First-principles data

Nb3Ta2Si3B [Cmcm]
functional: PBE
mean atomic volume: 14.8 A^3/atom

SrH2 [R-3m]
functional: HSEsol
mean atomic volume: 15.6 A^3/atom
expt.: SrH2 (Pnma): volume 14.93 Å³/atom (293 K, diffraction)